When K2PtTe2 (space group Cmc21) is calculated with SevenNet-0 (machine-learned potential), the volume is 34.9 Å³ per atom.
We ran HSE06 hybrid DFT on InAs (space group Cmc21) and found that its volume is 28.5 Å³ per atom. As measured, InAs (F-43m) has a volume of 27.79 Å³/atom (diffraction).